Calculated properties

compound	space group	case	functional	remark	mean atomic volume [Å³ per atom]	lab value
Ni3Si	Pm-3m	-1% biaxial strain in the (001) plane	DFT (PBEsol)	-	10.3	-
tin(IV) oxide	I4/mmm, no. 139	-	PET-OMat-S (machine-learned potential)	-	30.0	SnO2 (P42/mnm): volume = 11.92 Å³/atom (diffraction)
Sn2CGe	Pmn2_1, no. 31	-	DFT-LDA	-	20.4	-
Ti8CN3	P2/m, no. 10	-	GFN1-xTB (tight binding)	doubtful: it relaxed to a cell whose proportions differ from the given one's by over 8%	12.3	-
B2 cobalt monoaluminide	-	-	DFT-LDA	-	10.9	-
Li2CuBi	Fm-3m, no. 225	at 8 GPa	PET-MAD-S 1.6 (machine-learned potential)	-	14.6	-
ordered In0.5Al0.5Sb	R3m, no. 160	-	PET-OMAD-S (machine-learned potential)	-	31.8	-
wurtzite GaSb	P63mc	-	MACE-MPA-0 (machine-learned potential)	-	29.7	-
dicesium selenide	P6_3/mmc, no. 194	at 1 GPa	rVV10	-	38.9	-
TiGeC2	P6_3mc, no. 186	-	DFT (PBE)	-	12.8	-
SnZn2O3	P3m1, no. 156	-	DFT (PBE)	-	14.4	-
AgAu2N	P4/mmm, no. 123	+1% biaxial strain in the (001) plane	PET-OMat-S (machine-learned potential)	-	20.6	-
YSn2	Fd-3m, no. 227	-	MACE-MPA-0 (machine-learned potential)	-	27.7	-
PtCo3GeSi3	Pm, no. 6	+1.2% biaxial strain in the (001) plane	DFT (PBE)	-	13.2	-
InAl3O6	R3	+1% biaxial strain in the (0001) plane	DFT (PBEsol)	-	9.6	-
Zn2SnGeO6	R3, no. 146	+1.2% biaxial strain in the (0001) plane	DFT-LDA	-	10.4	-
Ti2CrCo3	P6_3/mmc, no. 194	-	DFT (PBE)	-	12.4	-
BaPb3	R-3m, no. 166	-2% uniaxial strain along [0001]	PBE+D3(BJ)	-	33.9	-
carbon	R-3, no. 148	-	PET-MAD-S 1.6 (machine-learned potential)	-	5.6	C (Fd-3m): volume = 5.67 Å³/atom (323 K, diffraction)
MgZn5S3Se3	P3m1, no. 156	-	SevenNet-0 (machine-learned potential)	-	22.4	-
NaCl-type lanthanum monophosphide	-	-	DFT (PBE)	-	27.9	volume = 27.34 Å³/atom (diffraction)
ordered Hf0.6Zr0.4N	C2/m, no. 12	+4.5% biaxial strain in the (001) plane	DFT (PBE)	-	12.6	-
Ga2AlPAs2	Imm2, no. 44	-1.2% uniaxial strain along [001]	GFN1-xTB (tight binding)	-	22.6	-
Pb3CdS2Te2	P4/mmm, no. 123	-	PET-MAD-S 1.6 (machine-learned potential)	-	29.5	-
cubic lead hafnium oxide	-	at 6 GPa	PET-OMAD-S (machine-learned potential)	-	13.4	PbHfO3 (Pbam) at ambient pressure: volume = 14.10 Å³/atom (100 K, diffraction)
Zr2AgCuSi4	P-4m2	-	PET-OMat-S (machine-learned potential)	-	16.3	-
ordered W0.75Mo0.25Te2	Pmm2, no. 25	-	rev-vdW-DF2	-	25.4	-
TiZr2O6	Immm, no. 71	at 1.5 GPa	DFT (PBE)	-	10.5	-
Ag2PdSn	Pm, no. 6	+1.6% uniaxial strain along [100]	DFT (PBEsol)	-	17.4	-
MgZn3O4	Cm	+2.4% biaxial strain in the (100) plane	r2SCAN meta-GGA	-	12.0	-
RhCo2	P-3m1, no. 164	-	DFT (PBEsol)	-	11.6	-
silver monochloride	F-43m, no. 216	+3% uniaxial strain along [110]	GFN1-xTB (tight binding)	-	27.8	unstrained AgCl (Fm-3m): volume = 21.33 Å³/atom (diffraction)